Calculated properties

revPBE predicts that Ag3SbTe4 (space group Pm-3m) (remark: doubtful) has a N(E) within ~0.2 eV of EF of 0.446 states/eV per atom.
GGA-PBEsol predicts that TiGaSb (space group Fdd2) (+2.4% biaxial strain in the (010) plane, other dimensions held) has a mean nearest-neighbour (NN) spacing of 2.745 Å, a shortest Ti–X distance (X in the first shell) of 2.733 Å and a maximum distance from Ti to its first-shell neighbors of 3.507 Å.
GGA-PBEsol predicts that famatinite Cu3SbS4 (space group I-42m) (+0.75% equibiaxial strain in (001)) (remark: doubtful) has a N(E) within ~0.2 eV of EF of 0.251 states/eV per atom.
PET-OMat-S (machine-learned potential) predicts that Sr2MnS4 (space group I4/mmm) has a mean atomic volume of 23 Å3/atom.
optB88-vdW predicts that NbW (space group Cmmm) (+1.5% uniaxial strain along [010], other dimensions held) has a lowest zone-center optical phonon frequency (negative if imaginary) of 162.7 cm⁻¹.
MACE-MPA-0 (machine-learned potential) gives Co2Ni3Si10 (space group I4/mmm) an incompressibility of 186 GPa.
GGA-PBEsol predicts that Cd5HgS6 (space group Cm) (+1.5% equibiaxial strain in (001)) has a maximum distance from Cd to its first-shell neighbors of 2.545 Å and a relative change in the (001) interplanar spacing of -1.373 %.
rev-vdW-DF2 gives copper(II) chloride (CuCl2) (space group Pnnm) a unit-cell parameter a of 3.823 Å, a cell parameter along the b axis of 10.80 Å, a cell parameter along the c axis of 3.283 Å, a volumetric mass density of 3.294 g cm⁻³, a mean nearest-neighbour (NN) spacing of 2.267 Å and a shortest Cu–X distance (X in the first shell) of 2.267 Å. As measured, CuCl2 (C2/m) has a density of 3.386 g/cm³.
PBE+D3(BJ) gives NbW2MoS8 (space group P3m1) (under 4 GPa pressure) a mean atomic volume of 17 Å3/atom.
SCAN gives TiSi3O8 (space group Cmmm) (-0.8% equibiaxial strain in (100)) a calculated band-gap energy of 2.3 eV.
GGA-PBEsol predicts that Fe4B3 (space group C2/c) has an enthalpy of formation of -0.4 eV per atom.
GGA-PBE predicts that Na2LaLuS4 (space group C2/m) has a Na-site bond length averaged over the 6 nearest neighbours of 2.969 Å.
LDA predicts that Sr2ZnMoO6 (space group Fm-3m) (-2% uniaxial strain along [001]) has a calculated band-gap energy of 1.8 eV. Measurements on unstrained Sr2ZnMoO6 (I4/m) find a band gap of 2.7 eV (powder, diffuse reflectance).
GGA-PBE predicts that In2GeSiO7 (space group Cm) (remark: without LO-TO splitting) has an ω_max(Γ) of 1041 cm⁻¹.
RPBE gives B2 RhFe (space group Pm-3m) a N(E) within ~0.2 eV of EF of 1.020 states/eV per atom, a mean Fermi velocity ⟨vF⟩ of 2.889 10⁵ m/s, a spin polarisation near the Fermi level of -81.87 % and a maximum local spin moment of 3.275 μB. In experiments on it, the ordered moment is 3.1 μB (ordered, for Fe, ferromagnetic phase, approximate).
rev-vdW-DF2 predicts that Li7Ge2 (space group Cmmm) has a mean atomic volume of 16 Å3/atom.
GGA-PBEsol gives ordered Si0.5Ge0.5 (space group Cm) an incompressibility of 82 GPa.
GGA-PBEsol gives CrInF5 (space group Immm) (remark: doubtful) a mean atomic volume of 15 Å3/atom.
GGA-PBEsol predicts that Ti3C2Si (space group P6_3/mmc) has a N(E) within ~0.4 eV of EF of 0.300 states/eV per atom.
PET-OMat-S (machine-learned potential) predicts that ordered PtGe0.5Si0.5 (space group Pmma) has a mean atomic volume of 16 Å3/atom.
PET-MAD-S 1.6 (machine-learned potential) gives In2NAs (space group Cm) an enthalpy of formation of -0.1 eV per atom.
PBE+D3(BJ) gives ordered Hf0.5Ti0.5S2 (space group P2/m) (applied [010]–[001] shear of +2.25%) (remark: without LO-TO splitting) an ω_max(Γ) of 348 cm⁻¹.
PET-OMAD-S+D3(BJ) (machine-learned potential) gives O1-nickel dioxide (space group P-3m1) (+0.75% equibiaxial strain in (0001)) a strain-induced change in total energy of 1.266 meV/atom and a direction-averaged in-plane stress σip (positive for tension) of 2.804 GPa.
WC predicts that Ba4PbO5 (space group I4/mmm) has a mean atomic volume of 20 Å3/atom.